Computed values

NiSn8Sb in C222, No. 21 by MACE-MPA-0 (machine-learned potential) => lowest zone-center optical phonon frequency (negative if imaginary) 29.52 cm-1
TiVC2 in P4/mmm, No. 123 by DFT-PBEsol => Debye temperature (elastic) 976.1 K
Bi2V2O7 in Fd-3m by PBE+U => cell volume per atom 12.6 Å3/atom
cubic CsPbCl3 in Pm-3m by DFT-r2SCAN => cell volume per atom 36.5 Å3/atom; vs observed: volume = 35.22 Å³/atom (diffraction)
Na4SeSO8 in F222, No. 22, uniaxially strained by -2.4% along [100] by HSE06+D3(BJ) => theoretical band gap 5.98 eV
zinc blende SnGe by DFT-PBE => DOS at the Fermi level 0.017 states/eV per atom
Sc2PCl2I, two-dimensional structure, +1.5% in-plane biaxial strain by DFT-PBEsol => CBM depth below vacuum 3.73 eV
Mg2SnGeO6 in R3, +2% uniaxial strain along [11-20], other dimensions held by HSE06@PBE => theoretical lowest direct band-gap energy E_dir 4.553 eV
HfTaSi2 in Pmm2, No. 25, at 2.5 gigapascals by revPBE => DOS near EF (about ±0.4 eV) 0.456 states/eV per atom
YSc2Al3N6 in C2/m by DFT-r2SCAN => directional harmonic mean hole mass ⟨1/mh*⟩⁻¹ 0.466 m_0
SrCaScIrO6 in F-43m, No. 216 by DFT-PBE (remark: doubtful: it includes the strain energy of another functional's geometry) => enthalpy of formation -2.33 eV/atom
Mn2IrPd in C2/m, No. 12 by SevenNet-0 (machine-learned potential) (remark: doubtful: it relaxed to a cell whose proportions differ from the given one's by over 8%) => cell volume per atom 13.4 Å3/atom